Calculated properties

Q: What does HSE06 give for CrVO4-type InVO4?
A: The V/N is 13.6 Å3/atom.
In the lab, it shows a volume of 13.53 Å³/atom (diffraction).

Q: What does PET-OMat-S (machine-learned potential) give for Ga6PAs5 in Cm, No. 8?
A: The V/N is 23.3 Å3/atom.